First-principles data

At the PBE level, delta-MoN (P63mc, no. 186) (+1% biaxial strain parallel to (0001)) shows an atomic volume of 10 Å³/atom. In the lab, unstrained MoN (P63mc) shows a volume of 10.01 Å³/atom (diffraction).
According to PBE+D3(BJ), W3SnS8 (P-6m2) has an atomic volume of 18 Å³/atom.